Formula & Symmetry & Case & Theory & Remark & Theoretical bandgap energy [eV] & experimental value \\
\hline
hexagonal As1 Be3 Eu3 Si2 & #187 & - & r²SCAN+rVV10 & - & 0.00 & - \\
LiScSiO4 & C2/m & - & r2SCAN meta-GGA & - & 3.45 & - \\
elpasolite Cs$_{2}$NaScF$_{6}$ & #225 & - & DD-r²SCANH with spin-orbit coupling & - & 12.68 & - \\
orthorhombic Br2 Cl2 Re1 & #43 & - & HSE06 hybrid DFT & - & 2.11 & - \\
orthorhombic Cs1 P2 Pt1 Rb1 & #63 & - & HSE06 hybrid DFT & - & 1.59 & - \\
CoScF6 & R-3 & - & PBE0 & - & 4.93 & - \\
monoclinic F4 Ir1 Li1 & #14 & - & r²SCAN+rVV10 & - & 1.68 & - \\
IrOF & Pmn21 & - & DD-r²SCANH with spin-orbit coupling & - & 1.71 & - \\
CeCoCu & Cmcm & - & r2SCAN meta-GGA & - & 0.00 & - \\
tetragonal Mn3 Sb2 & #115 & - & r²SCAN+rVV10 & - & 0.23 & - \\
tetragonal Ag1 Sn1 Te4 Tl1 & #82 & - & HSE06 hybrid DFT & - & 0.62 & - \\
La4O4Te3 & Amm2 & - & HSE06 hybrid DFT & - & 1.27 & - \\
ZrGeTe4 & Cmc21 & - & HSE06 hybrid DFT & - & 0.79 & band gap = 0.5 eV (photoresponse onset) \\
hexagonal Ge1 Te1 & #194 & - & HSE06 hybrid DFT & - & 0.00 & Ge1 Te1 (amorphous): optical gap = 0.7 eV (298 K, Tauc extrapolation, optical absorption) \\
tetragonal Hg2 In1 Na1 Te4 & #121 & - & HSE06 hybrid DFT & - & 0.89 & - \\
monoclinic F4 Li1 O1 Ta1 & #15 & - & HSE06 hybrid DFT & - & 6.12 & - \\
tetragonal K2 O4 Te1 & #139 & start: r²SCAN & GW (G0W0 from r²SCAN) & - & 3.88 & - \\
β-tin Si & #141 & - & r2SCAN meta-GGA & - & 0.00 & Si (diamond, Fd-3m): band gap = 1.17 eV \\
orthorhombic Cs1 F5 Mg1 Pd1 & #74 & - & r2SCAN meta-GGA & - & 1.27 & - \\
tetragonal Ba1 Cs1 Np1 O6 Zr1 & #129 & - & HSE06 hybrid DFT & - & 2.91 & - \\
rhombohedral Mg3 Sm2 Tl1 & #166 & - & r2SCAN meta-GGA & 4f levels left out & 0.00 & - \\
Os2TiSn & Fm-3m & - & r2SCAN meta-GGA & - & 0.08 & - \\
TlY(CN2)2 & P-3m1 & - & HSE06 hybrid DFT & - & 3.09 & - \\
monoclinic Cd1 O6 Sr2 U1 & #14 & - & HSE06 hybrid DFT & - & 3.86 & - \\